Simulation summary

Crystal, Space group, Case, expt., Functional, Remark, Result
Sc₂Mg₂Zr₄Nb₂Al₉, "P6̄m2, hexagonal", -, -, r2SCAN, -, density 4.44 g/cm^3; energy above the lowest-energy combination of other phases 31 meV per atom; energy of cohesion 4.62 eV atom⁻¹; N(EF) 0.47 per eV per atom
Th₂BeGa₂Si₃, "P6₃/mmc, hexagonal", -, -, r2SCAN, -, atomic volume 20.1 Å³/atom
Na₂MgGeO₄(110) slab, "C222₁, orthorhombic", -, -, r2SCAN, "on (110), nearest to Mg and O", activation barrier Ea for H₂(ads) dissociation calculated with the r2SCAN functional 0.68 eV; H₂ dissociation barrier starting from the gas-phase molecule at the r2SCAN level 0.58 eV; r2SCAN dissociative adsorption energy of H₂ (adjacent fragments) 0.48 eV; H₂ dissociation TS energy (r2SCAN) 0.58 eV
TiAlGe, "Cmcm, orthorhombic", -, -, r2SCAN, -, atomic volume 15.7 Å³/atom
KCu3O4, Cmmm, -, -, r²SCAN+U+rVV10, -, atomic volume 14.0 Å³/atom
Sr2Ni2GeP, P21, "(10-1) surface, no spin", -, r2SCAN, -, surface energy 0.98 J m⁻²
LuY2CuO6, Cmme, neutral O vacancy, -, r2SCAN, -, total magnetic moment change ΔM upon vacancy formation 2 Bohr magnetons
La₂(CN₂)₃, "C2/m, monoclinic", -, -, r2SCAN, -, density 4.01 g/cm^3; energy above the lowest-energy combination of other phases -336 meV per atom; energy of cohesion 6.32 eV atom⁻¹
Ag₃CrF₆, "R3̄, rhombohedral", -, -, HSE06, -, calculated band-gap energy 3.08 eV
MnCo, "Pm3̄m, cubic", -, -, r2SCAN, -, maximum local magnetic moment 3.02 Bohr magnetons; magnetisation μ0M 2.05 T; absolute value of the spin polarization at EF 85 %; FM stabilisation energy against the most favourable competing order 48 meV per magnetic atom
IrVO₄, "I4₁md, tetragonal", -, -, HSE06, -, atomic volume 10.1 Å³/atom
DyCo₂B₂, "I4/mmm, tetragonal", -, -, r2SCAN, -, atomic volume 11.6 Å³/atom
Ba₅Ru₄O₁₅, "R3̄m, rhombohedral", -, -, r2SCAN, -, density 6.60 g/cm^3; energy above the lowest-energy combination of other phases -14 meV per atom; energy of cohesion 5.32 eV atom⁻¹
Bi₄Ni₆O₁₉, "I23, cubic", -, -, r2SCAN, -, bulk modulus 149 GPa
BaPtSi₃, "I4mm, tetragonal", -, -, r2SCAN, -, bulk modulus 96 GPa
Ca₇Ge₉O₂₄, "P1, triclinic", neutral Ge vacancy, -, r2SCAN, -, total magnetic moment change ΔM upon vacancy formation 0.00 Bohr magnetons
Au2CuAl, Fm-3m, (110) surface, -, PBEsol, -, surface energy 1.16 J m⁻²
NaSi6N4, Cc, neutral N vacancy, -, r2SCAN, -, total magnetic moment change ΔM upon vacancy formation 0.00 Bohr magnetons
K2CaPdTeO6, C2/c, -, -, "a learned potential, on a structure that the potential relaxed and DFT didn't", -, "V_MLIP (MLIP-relaxed geometry, not DFT-relaxed) 14.35 Å³/atom; MLFF formation energy E_form of the MLFF-optimised structure without DFT re-optimisation -1.726 eV atom⁻¹; ML-potential decomposition energy (negative if stable, structure relaxed by the potential and not by DFT) 58 meV per atom"
Y₇CdGa₁₆(101̄1) slab, "P6/mmm, hexagonal", alternative slab cut, -, r2SCAN, -, surface energy 1.07 J m⁻²
Ba3Sb2O, Pbam, -, "volume = 33.35 Å³/atom (293 K, diffraction)", r²SCAN+rVV10, -, atomic volume 33.5 Å³/atom
SrCdB₂O₅, "P2₁/c, monoclinic", -, -, r2SCAN, -, density 4.47 g/cm^3; energy above the lowest-energy combination of other phases 13 meV per atom; energy of cohesion 5.80 eV atom⁻¹
PuB₂O₆, "C2/c, monoclinic", -, -, r²SCAN+rVV10, -, modulus of rigidity 31 GPa; E-modulus 78 GPa
CaY₂ThC₅, "P2/m, monoclinic", -, -, r2SCAN, -, bulk modulus 92 GPa
CaSc₂₂TcSe₂₄S₂₄, "P1, triclinic", -, -, r2SCAN, the magnetic order is undecided, net magnetization 0.04 μB/atom
ZnInSnN₃, "Pnnm, orthorhombic", -, -, r2SCAN, -, density 6.61 g/cm^3; energy above the lowest-energy combination of other phases 21 meV per atom; energy of cohesion 3.65 eV atom⁻¹
Cu₃PSe₄(213) slab, "I4̄2m, tetragonal", -, -, r²SCAN+rVV10, may be polar, surface energy 0.54 J m⁻²
MgMn₄Ta₄Nb₄O₂₄, "P1, triclinic", -, -, HSE06, -, calculated band-gap energy 1.64 eV
La₃GeTe₂, "Fddd, orthorhombic", -, -, r²SCAN+D4, -, bulk modulus 58 GPa
LaGdBi14Te16Se16, P1, -, -, r²SCAN+rVV10, -, atomic volume 31.3 Å³/atom
Cs₃Zn₃As₂P, "Cmcm, orthorhombic", -, -, "the study of doping limits (r²SCAN, against HSE06's band edges)", -, "Fermi-level limit for hole doping, measured upward from the top of the valence band -0.49 eV; n-type Fermi-level pinning position below the conduction band edge -0.43 eV"
La2SbN, C2/c, -, -, r²SCAN+rVV10, -, modulus of rigidity 17 GPa; E-modulus 45 GPa